Computed values

We ran RPBE on orthorhombic gadolinium orthoaluminate and found that its bulk modulus B is 171 GPa. In the lab, it shows a bulk modulus of 203 GPa (perovskite, adiabatic aggregate value). When RbCu2VS4 [Ama2, No. 40] (structure from r2SCAN relaxation) is calculated with hybrid DFT (HSE06), the theoretical direct band gap is 2.22 eV. Experiment gives it a band gap of 1.45 eV (optical measurement). We ran PBE+D3 on SrCrO4 [P21/c] and found that its a-axis length is 6.756 Å, its b-axis lattice constant is 7.420 Å, its c is 8.621 Å and its unit-cell angle β is 126.52 °. When SrCrO4 (P21/c) is measured, a = 7.065, b = 7.376, c = 6.741 Å (monazite-type, P21/n setting, powder XRD, on the paper's own axes). We ran r2SCANh on beta-dibarium titanate and found that its a-axis length is 6.139 Å, its b-axis lattice constant is 7.669 Å, its c is 11.856 Å and its unit-cell angle β is 117.44 °. When C15 HfCo2 [Fd-3m, No. 227] is calculated with BLYP, the formation energy per atom is -0.35 eV/atom. In the lab, it shows a formation enthalpy of -118 kJ/mol, or -0.408 eV per atom (by direct synthesis calorimetry). When gallium monophosphide is calculated with r2SCANh, the isotropic shear modulus is 59.4 GPa, the effective isotropic Young modulus Y is 146 GPa, the ν (polycrystalline) is 0.229, the C11 is 146 GPa, the C12 is 61.9 GPa and the C13 is 61.9 GPa. Measurements on it find a shear modulus of 58 GPa (zincblende, isotropic polycrystal average), a Young's modulus of 140 GPa, a Poisson's ratio of 0.31 (single crystal), a C11 of 138.2 GPa (single crystal, 300 K) and a C12 of 62.53 GPa (single crystal, 300 K). When EuMg2Sb2 [P-3m1, No. 164] is calculated with r2SCAN+D4, the formation energy per atom is -0.93 eV/atom. When arsenous iodide [R-3, No. 148] is calculated with MACE-MPA-0 (a learned potential that was trained on PBE), at its own relaxed structure and not DFT's, the mean atomic volume is 44.1 A^3/atom. Experiment gives AsI3 (R-3) a volume of 40.19 Å³/atom (diffraction).